Compound, Space group, Case, Functional, Remark, Result, measured
laitakarite (Bi4Se3), -, "ε_[11-20] = -1.2%, uniaxial", vdW-DF3-opt2, -, volume 30.4 Å³/atom, unstrained Bi4Se3 (R-3m): volume 30.08 Å³/atom (diffraction)
PbGe3C2, P3m1, -, r2SCAN, -, E_form 0.79 eV/atom, -
bcc Cr, -, -, r2SCAN, -, a 2.819 Å; calculated density 7.705 g/cc; average nearest-neighbor distance ⟨dNN⟩ 2.442 Å; shortest Cr nearest-neighbor distance 2.442 Å, "a = 2.884 Å (bcc, 298 K), density 7.2 g/cm³ (bcc, 293 K)"
monoclinic LaYTa2O8, P2, "+1.2% shear, axes [010] and [001]", HSE06, -, calculated minimum direct band gap 5.832 eV; ΔE vs. the undeformed cell 0.352 meV per atom; shearing stress 0.737 GPa, -
tetragonal Li2MnCl4, I-42m, under biaxial strain of +2.4% in the (001) plane, DD-r2SCANH, -, calculated band gap 7.86 eV, -
rhombohedral In3GaAl3P7, R3m, under biaxial strain of -2% in the (0001) plane, r2SCAN, -, volume 21.9 Å³/atom, -
CrOCl, -, "two-dimensional crystal, +1% in-plane uniaxial strain perpendicular to the shortest lattice vector", r2SCAN, -, ionisation energy 6.57 eV, -
orthorhombic TiNbSi4, F222, "-3.6% [010] uniaxial strain, lateral dimensions fixed", r2SCAN, -, calculated band gap 0.00 eV, -
hexagonal Mn4AuC2As, P-6m2, -, HISS, -, magnetic moment per atom 1.90 μB per atom, -
Ti2CdI4, C2/m, -, LDA, doubtful: it includes the strain energy of another functional's geometry, E_form -0.82 eV/atom, -
MoAu5, P-62m, -, EAM (force field), without LO-TO splitting, highest phonon wavenumber at q = 0 (without LO–TO splitting) 138 1/cm, -
TeAsI, Pm, Pm order with 67% unlike pairs, HSE06+D3, -, calculated density 5.562 g/cc; average nearest-neighbor distance ⟨dNN⟩ 2.671 Å, -
monoclinic Co3IrGe4, C2/m, -, LDA, -, density of states within about 0.2 eV of the Fermi energy 0.553 states/eV per atom, -
triclinic C2F6Hg2O6S2, P-1, -, DD-RSH-CAM, -, calculated band gap 6.93 eV, -
tetragonal Co5Ir, P4/mmm, -, MACE-MPA-0 (machine-learned potential), -, K0 220 GPa, -
rhombohedral Er2SbSe, R-3m, at the lattice parameters of Sc2SbSe, BEEF-vdW, -, calculated band gap 0.00 eV, -